First-principles data

Q: What does MACE-MPA-0 (machine-learned potential) give for ordered Si$_{0.5}$Sn$_{0.5}$ [Pmma] (-3% strain along [010], no Poisson relaxation) (remark: without LO-TO splitting)?
A: The ω$_{max}$(Γ) is 402 1/cm.

Q: What does r²SCAN+rVV10 give for PbCaZr$_{2}$O$_{6}$ [Cmmm] (remark: without LO-TO splitting)?
A: The ω$_{max}$(Γ) is 767 1/cm.

Q: What does PET-MAD-S 1.6+D3(BJ) (machine-learned potential) give for tetradymite-type Sb$_{2}$SeTe$_{2}$ (remark: without LO-TO splitting)?
A: The ω$_{max}$(Γ) is 184 1/cm.
As measured, Sb2SeTe2 (R-3m) has a highest zone-centre phonon of 168 cm⁻¹ (rhombohedral tetradymite-type, 300 K, polarised micro-Raman).

Task: estimate the PET-MAD-S 1.6 (machine-learned potential) result for TaVO$_{5}$ [I4mm] (remark: without LO-TO splitting).
Answer: ω$_{max}$(Γ) 1011 1/cm

Q: What does GFN1-xTB (tight binding) give for Sn6O [P-31c] (remark: without LO-TO splitting)?
A: The ω$_{max}$(Γ) is 383 1/cm.

Task: estimate the SevenNet-0 (machine-learned potential) result for a sheet of HfSSe (-1.6% uniaxial strain along the shortest lattice vector) (remark: without LO-TO splitting).
Answer: ω$_{max}$(Γ) 301 1/cm

Q: What does PET-OMat-S (machine-learned potential) give for ordered Mg$_{0.25}$Zn$_{0.75}$S [P3m1] (remark: without LO-TO splitting)?
A: The ω$_{max}$(Γ) is 380 1/cm.

Task: estimate the MACE-MPA-0 (machine-learned potential) result for CdSnSeTe [R3m] (remark: without LO-TO splitting).
Answer: ω$_{max}$(Γ) 124 1/cm

Task: estimate the PBE+D3(BJ) result for aluminium chloride (AlCl₃) [C2/m] (-2.25% biaxial strain in the (001) plane, other dimensions held) (remark: without LO-TO splitting).
Answer: ω$_{max}$(Γ) 457 1/cm

Q: What does r²SCAN give for Ti3Al [P63/mmc] (remark: without LO-TO splitting)?
A: The ω$_{max}$(Γ) is 323 1/cm.

Task: estimate the non-SCC DFTB (tight binding) result for SiO$_{2}$ [P6$_{3}$22] (at 8 GPa) (remark: without LO-TO splitting).
Answer: ω$_{max}$(Γ) 1320 1/cm
Experiment gives SiO2 (P42/mnm) at ambient pressure a highest zone-centre phonon of 966.2 cm⁻¹ (Raman).

Task: estimate the PET-OMAD-S+D3(BJ) (machine-learned potential) result for SnPtS$_{4}$ [P$\bar{3}$m1] (remark: doubtful: it relaxed to a cell whose proportions differ from the given one's by over 8%; without LO-TO splitting).
Answer: ω$_{max}$(Γ) 339 1/cm

Q: What does MACE-MPA-0 (machine-learned potential) give for Pb2Hg2S3Se [R3m] (remark: without LO-TO splitting)?
A: The ω$_{max}$(Γ) is 229 1/cm.

Q: What does MACE-MPA-0+D3(BJ) (machine-learned potential) give for ZrPtS$_{4}$ [P2/m] (remark: without LO-TO splitting)?
A: The ω$_{max}$(Γ) is 328 1/cm.

Q: What does SevenNet-l3i5 (machine-learned potential) give for ordered CdS$_{0.5}$Se$_{0.5}$ [P6$_{3}$mc] (remark: without LO-TO splitting)?
A: The ω$_{max}$(Γ) is 265 1/cm.

Q: What does MACE-MPA-0 (machine-learned potential) give for ScTaO$_{4}$ [P2$_{1}$] (remark: without LO-TO splitting)?
A: The ω$_{max}$(Γ) is 792 1/cm.

Q: What does PET-MAD-S 1.6 (machine-learned potential) give for cubic ZrC (+4.5% strain along [001], no Poisson relaxation) (remark: without LO-TO splitting)?
A: The ω$_{max}$(Γ) is 404 1/cm.
Experiment gives unstrained ZrC (Fm-3m) a zone-centre TO phonon of 13 THz, or 434 cm⁻¹ (zone-centre optical mode, TO and LO not distinguished).

Q: What does PET-OMAD-S (machine-learned potential) give for HfW [Pm$\bar{3}$m] (biaxially strained by +2.4% in the (110) plane, cell otherwise fixed) (remark: without LO-TO splitting)?
A: The ω$_{max}$(Γ) is 157 1/cm.

Q: What does rVV10 give for ZrPdS$_{4}$ [P2/m] (biaxially strained by +2.4% in the (100) plane, cell otherwise fixed) (remark: without LO-TO splitting)?
A: The ω$_{max}$(Γ) is 308 1/cm.

Task: estimate the GGA-PBEsol result for B2 CuPd [Pm-3m] (+1% biaxial strain in the (001) plane) (remark: without LO-TO splitting).
Answer: ω$_{max}$(Γ) 222 1/cm

Task: estimate the GGA-PBEsol result for perovskite KZnF3 [Pm-3m] (-1% uniaxial strain along [001]) (remark: without LO-TO splitting).
Answer: ω$_{max}$(Γ) 449 1/cm
When unstrained KZnF3 (Pm-3m) is measured, the highest zone-centre phonon is 408.1 cm⁻¹ (single crystal, infrared reflectivity at room temperature).

Task: estimate the DFT-LDA result for InBr [Cmcm] (ε_[100] = -2%, uniaxial) (remark: without LO-TO splitting).
Answer: ω$_{max}$(Γ) 108 1/cm

Task: estimate the GGA-PBE result for InBSb$_{2}$ [P$\bar{4}$m2] ((001) in-plane biaxial strain of -1%) (remark: without LO-TO splitting).
Answer: ω$_{max}$(Γ) 479 1/cm

Task: estimate the MACE-MPA-0 (machine-learned potential) result for ordered InSb$_{0.25}$As$_{0.75}$ [P$\bar{4}$3m] (biaxially strained by +3% in the (001) plane, cell otherwise fixed) (remark: without LO-TO splitting).
Answer: ω$_{max}$(Γ) 181 1/cm